Computed values

When orthorhombic GeSc<sub>2</sub>SeTe<sub>3</sub> (Imm2, orthorhombic) (uniaxial strain ∥ [001]: +3%) is calculated with PET-OMAD-S (machine-learned potential), the average volume per atom is 27 A^3/atom.

When monoclinic TeSe<sub>5</sub> (C2, monoclinic) (external pressure of 4.5 GPa) is calculated with PBE+D3(BJ), the average volume per atom is 23 A^3/atom.

We ran GGA-PBE on rhombohedral CuAlTe<sub>2</sub> (R3m, rhombohedral) and found that its average volume per atom is 29 A^3/atom.

We ran GGA-PBE on DyFe6Ga6 (Immm) and found that its average volume per atom is 14 A^3/atom.

We ran PET-MAD-S 1.6+D3(BJ) (machine-learned potential) on PbCl2-type BaI<sub>2</sub> and found that its average volume per atom is 42 A^3/atom. Measurements on it find a volume of 42.18 Å³/atom (diffraction).

When trigonal InBAs<sub>2</sub> (P3m1, trigonal) is calculated with GGA-PBE, the average volume per atom is 21 A^3/atom.

When orthorhombic RhCo<sub>11</sub> (Pmm2, orthorhombic) (external pressure of 15 GPa) is calculated with GGA-PBEsol, the average volume per atom is 10 A^3/atom.

When rhombohedral In<sub>2</sub>Ga<sub>2</sub>AlP<sub>5</sub> (R3m, rhombohedral) (-1.2% biaxial strain parallel to (0001)) is calculated with GFN1-xTB (tight binding), the average volume per atom is 23 A^3/atom.

When Al4Sb3P (P-43m) is calculated with r2SCAN+D3(BJ), the average volume per atom is 27 A^3/atom.

We ran GGA-PBE on orthorhombic AlB<sub>2</sub>N<sub>3</sub> (Cmc2<sub>1</sub>, orthorhombic) (+1.6% biaxial strain parallel to (010)) and found that its average volume per atom is 8 A^3/atom.

We ran SevenNet-l3i5 (machine-learned potential) on tetragonal LiHg<sub>2</sub>Al<sub>2</sub> (P4/nmm, tetragonal) and found that its average volume per atom is 22 A^3/atom.

When trigonal LaScO<sub>3</sub> (P3m1, trigonal) (external pressure of 4 GPa) is calculated with GGA-PBEsol, the average volume per atom is 13 A^3/atom. Measurements on LaScO3 (Pnma) at ambient pressure find a volume of 13.31 Å³/atom (diffraction).

When trigonal Sn<sub>2</sub>S<sub>3</sub>Se (P3m1, trigonal) (+1% biaxial strain parallel to (0001)) is calculated with PBE+D3(BJ), the average volume per atom is 23 A^3/atom.

We ran PET-OMat-S (machine-learned potential) on monoclinic In<sub>3</sub>GaP<sub>2</sub>As<sub>2</sub> (Pm, monoclinic) and found that its average volume per atom is 27 A^3/atom.

When orthorhombic Cd<sub>7</sub>HgSe<sub>6</sub>Te<sub>2</sub> (Amm2, orthorhombic) is calculated with PET-OMAD-S (machine-learned potential), the average volume per atom is 30 A^3/atom.

We ran GGA-PBE on monoclinic AgAlSeTe (Cc, monoclinic) (-1.2% biaxial strain parallel to (001)) and found that its average volume per atom is 28 A^3/atom.

When trigonal Ge<sub>2</sub>SbGaTe<sub>5</sub> (P3m1, trigonal) (-1.5% biaxial strain parallel to (0001)) is calculated with rev-vdW-DF2, the average volume per atom is 28 A^3/atom.

When tetragonal MnAu<sub>2</sub> (I4/mmm, tetragonal) (+3% biaxial strain parallel to (001)) is calculated with AM05, the average volume per atom is 16 A^3/atom.

When LuYAl2O6 (P4/mmm) (at a pressure of 4 GPa) is calculated with GGA-PBEsol, the average volume per atom is 10 A^3/atom.

When PtNiGeSi (P21) (-2.25% uniaxial strain along [100]) is calculated with LDA, the average volume per atom is 14 A^3/atom.

We ran GGA-PBE on PbSnSeTe (R3m) (at 3 GPa) and found that its average volume per atom is 30 A^3/atom.

When Ca3Zn4As4 (Immm) (at 5 GPa) is calculated with GGA-PBEsol, the average volume per atom is 19 A^3/atom.

We ran PET-MAD-S 1.6 (machine-learned potential) on rutile MgF2 (P42/mnm) (-1.5% biaxial strain in the (001) plane) and found that its average volume per atom is 11 A^3/atom. When unstrained MgF2 (P42/mnm) is measured, the volume is 10.73 Å³/atom (diffraction).

When hexagonal Nb<sub>2</sub>MoN<sub>3</sub> (P-6m2, hexagonal) (uniaxial strain ∥ [1-100]: -1.5%) is calculated with GGA-PBEsol, the average volume per atom is 10 A^3/atom.